rev-vdW-DF2 gives alpha-magnesium chloride [R-3m] a volume of 22 Å³ per atom. In the lab, it shows a volume of 21.88 Å³/atom (diffraction).
r²SCAN+rVV10 gives substitutional Au on the Ta site (site 1 of 2) in TaSe3 (tantalum triselenide) [P21/m] (1 out of 12) a substitution energy of 4.9 eV.
PET-OMat-S (machine-learned potential) gives TiTaNiAu [P4mm] an elastic constant C44 of 94.82 GPa, a Poisson's ratio (Hill average) of 0.319, a longitudinal speed of sound in a polycrystal of 4.525 km/s, a transverse speed of sound in a polycrystal of 2.334 km/s and an elastic Debye temperature of 310.8 K.
HSE gives substitutional Zn on the Ag site (site 4 of 4) in Ag4HgGe2S7 [Cc] (1 out of 8) (remark: doubtful: it includes the strain energy of another functional's geometry) a substitution energy of 0.0 eV.
r²SCAN+rVV10 gives a neutral vacant Al site in PtNi3Al4 [I4/mmm] (32-atom cell, chemical potentials of the pure elements) a formation energy of 2.5 eV.
r²SCAN+SOC gives the (100) surface plane of In3B2PAs4 [Imm2] (7.6 Å slab) a calculated band gap of 0.0 eV.
MACE-MPA-0 (machine-learned potential) predicts that the (110) surface plane of TiFeIrGa [F-43m] (8.4 Å slab) has a surface energy of 1.9 J/m².
DD-RSH-CAM predicts that Sb substituting for P in monazite-type BiPO4 [P21/c] (1 in 4) has a calculated widest gap near the Fermi level of 5.585 eV and a calculated gap between filled and empty levels of 5.585 eV. In the lab, BiPO4 (P21/c) shows an optical gap of 3.8 eV (from a Tauc plot for an indirect gap, at an unstated temperature, by diffuse reflectance, on a powder).
r²SCAN predicts that the (100) surface plane of K2NaScF6 [I4/m] (11.9 Å slab) has an electron affinity of 1.4 eV.
r²SCAN gives Y3Ir [Pnma] a lattice constant a of 7.244 Å, a lattice constant b of 9.291 Å, a lattice constant c of 6.458 Å, a density of 7.014 g/cm³, a mean distance to the nearest neighbour of 2.796 Å and a shortest distance between two atoms of 2.739 Å. As measured, it has a = 7.247, b = 9.276, c = 6.404 Å (cementite Fe3C-type orthorhombic, Pnma setting, powder XRD, on the paper's own axes).
GGA-PBEsol gives substitutional Ru on the vanadium site in Mg3V2O8 (magnesium orthovanadate) [Cmce] (1 out of 4) a substitution energy of 7.2 eV.
r²SCAN predicts that Ga substituting for B (site 2 of 2) in LiZnBO3 [P-1] (1 in 8) has a lattice constant a of 5.073 Å, a lattice constant b of 6.210 Å, a lattice constant c of 8.098 Å, a mean distance from the doped site to its 3 nearest neighbours of 1.793 Å and a change in volume per atom of 4.494 %.
HISS predicts that the (110) surface plane of W4Rh5Zn [P4/mmm] (5.8 Å slab) has a density of states within about 0.2 eV of the Fermi level of 0.614 states/eV per atom.
SCAN+rVV10 gives the (100) surface plane of K2NaI3 [Immm] (7.2 Å slab) an ionization potential of 5.5 eV.
mTASK gives KNbO3 (potassium niobate) [Amm2] a calculated widest gap near the Fermi level of 3.299 eV and a calculated gap between filled and empty levels of 3.299 eV.
r²SCAN gives a neutral Sb-on-Si antisite defect in Ni9SiSb2 [P4/mmm] (48 atoms per supercell) a mean outward shift of the defect site's first shell of neighbours of 0.086 Å and a largest shift of a host atom of 0.107 Å.
HSE predicts that the (110) surface plane of ordered Hf0.8Ti0.2N [I4/m] (14.9 Å slab) has a density of states within about 0.2 eV of the Fermi level of 0.324 states/eV per atom.
GGA-PBEsol gives substitutional As on the Te site (next to 1 Hg and 3 Mg) in MgHg3SeTe3 [R3m] (1 out of 12) a substitution energy of 1.3 eV.
GGA-PBEsol predicts that Ba substituting for Rb (9-fold site) in RbBr4 [P1] (1 in 6) has a net spin moment of the cell of 1 μB and a largest spin moment on one atom of 0.221 μB.
r²SCAN gives V3Ru4Zn [R-3m] a lattice constant a of 4.217 Å, a lattice constant c of 20.67 Å, a density of 9.742 g/cm³, a mean distance to the nearest neighbour of 2.544 Å and a shortest distance between two atoms of 2.516 Å.
PET-OMat-S (machine-learned potential) predicts that a neutral vacant Pd site (next to 12 Pd) in MnPd7 [Fm-3m] (Pd-rich limit, 32-atom supercell) (remark: not the ground state) has a formation energy of 1.4 eV.
GGA-PBEsol gives S substituting for Se (site 1 of 3) in a sheet of GaSe (1 in 18) a substitution energy of -0.2 eV.
DFT-LDA predicts that substitutional Sc on the Hf site in a sheet of HfSn2Se6 (1 out of 4) (remark: doubtful: it includes the strain energy of another functional's geometry) has a substitution energy of -0.1 eV.
HSE predicts that La4H11F [Cm] has an energy of mixing from LaF3 and LaH3 in the P63/mmc structure of 10.79 meV/atom.
r²SCAN predicts that Sc2RuAl3 [P63/mmc] has a volume of 17 Å³ per atom.
GGA-PBEsol predicts that a neutral Ni-on-Pd antisite defect in TiPdNiSn [F-43m] (32 atoms per supercell) has a density of states within about 0.4 eV of the Fermi level of 0.674 states/eV per atom.
GGA-PBEsol predicts that a thin (101)-oriented layer of Co3Ni2Al5 (thickness ≈ 11 Å, indexed as {510} in the underlying cubic cell) has a density of states within about 0.2 eV of the Fermi level of 0.553 states/eV per atom, a spin polarisation near the Fermi level of -8.57 % and a largest spin moment on one atom of 1.272 μB.
HSE predicts that the (100) surface plane of LaZnPO [P4/nmm] (12.0 Å slab) has a mean distance to the nearest neighbour of 2.355 Å, a distance between the film's outermost nuclei of 10.13 Å and a shortest distance between two atoms of 2.237 Å.
HSE predicts that the (101) surface plane of Ti4WGe3 [I4/mcm] (11.3 Å slab) has a work function of 3.9 eV.
PET-OMat-S (machine-learned potential) gives the (100) surface plane of Pd3AuIn [Cmcm] (4.6 Å slab) a surface energy of 1.1 J/m².
GGA-PBEsol gives substitutional Pb on the Ag site (3-fold site) in Ag4TeO4S [P213] (1 out of 16) a substitution energy of -0.2 eV.
DFT-LDA gives Zr8Rh [I4/mmm] a density of states within about 0.4 eV of the Fermi level of 1.453 states/eV per atom.